HSE06 gives GaScYN3 (space group P3m1) (biaxially strained by -2% in the (0001) plane) a computed smallest direct gap of 2.836 eV.
AM05 gives thallium calcium chloride (TlCaCl3) (space group Pm-3m) a computed smallest direct gap of 4.335 eV.
HSE06@PBE gives ordered Si0.5Ge0.5 (space group I-4m2) (under uniaxial strain of +3% in the [110] direction) a computed smallest direct gap of 0.931 eV.
PBE0 gives InScLa2O6 (space group P2_1/c) a computed smallest direct gap of 5.752 eV.
vdW-DF-cx gives ScSbI6 (space group R3) a computed smallest direct gap of 2.128 eV.
HSE06@PBE predicts that S (space group P3221) has a computed smallest direct gap of 3.094 eV.
HSE06 gives Li5PS4Cl2 (space group Amm2) (+1.5% axial strain along [010] at fixed cross-section) a computed smallest direct gap of 4.091 eV.
PBEsol predicts that GeSnSi4N8 (space group P1) (under uniaxial strain of +1.2% in the [100] direction) has a computed smallest direct gap of 2.878 eV.
PW91 gives a 2D slab of PbSnSSe (biaxial strain ε_∥ = -1.5%) a computed smallest direct gap of 1.372 eV.
vdW-DF2 predicts that AlIn4P3Sb2 (space group R3m) (remark: doubtful: the gap is so narrow that the bands may be crossed or inverted) has a computed smallest direct gap of 0.065 eV.
mBJ predicts that Zr2HfSiO8 (space group P-4m2) has a computed smallest direct gap of 3.244 eV.
PBE0@PBE gives scheelite-type hafnium germanate a computed smallest direct gap of 6.698 eV.
mBJ gives alpha-quartz germanium(IV) oxide a computed smallest direct gap of 5.962 eV. Measurements on it find a band gap of 6.6 eV (hexagonal, quartz type).
HSE06 predicts that zircon-type scandium(III) phosphate (under uniaxial strain of -0.75% in the [110] direction) has a computed smallest direct gap of 7.146 eV.
HSE06 predicts that 2H-WTe2 (space group P63/mmc) has a computed smallest direct gap of 1.503 eV.
PBE0 predicts that bismuth tellurium chloride (BiTeCl) (space group P6_3mc) (biaxially strained by +1.6% in the (0001) plane) has a computed smallest direct gap of 2.237 eV. In experiments on unstrained BiTeCl (polar hexagonal layered, P63mc), the band gap is 0.7 eV (optical spectroscopy).
r2SCAN predicts that ordered Ge0.25Si0.75O2 (space group C2/m) has a computed smallest direct gap of 4.901 eV.
PBEsol predicts that ordered Ge0.5Si0.5O2 (space group Pmn2_1) has a computed smallest direct gap of 2.909 eV.
r2SCAN+D3(BJ) predicts that a 2D slab of ZnCd2Cl6 (biaxial strain ε_∥ = +2.4%) has a computed smallest direct gap of 4.966 eV.
mBJ gives MgGeN2 (space group P3m1) (+1% biaxial strain in the (0001) plane) a computed smallest direct gap of 1.061 eV. Experimentally, MgGeN2 (Pna21) has a band gap of 4.28 eV (film, optical transmittance).
GW (G0W0@PBE) predicts that ZnCdMgS3 (space group P3m1) has a computed smallest direct gap of 2.682 eV.
mBJ predicts that BiNaK2F6 (space group P4/mmm) has a computed smallest direct gap of 4.723 eV.
optB88-vdW predicts that SnGeHf2O8 (space group Cmm2) (under 8 GPa pressure) has a computed smallest direct gap of 2.563 eV.
WC predicts that Al2BiLaO6 (space group R32) has a computed smallest direct gap of 2.624 eV.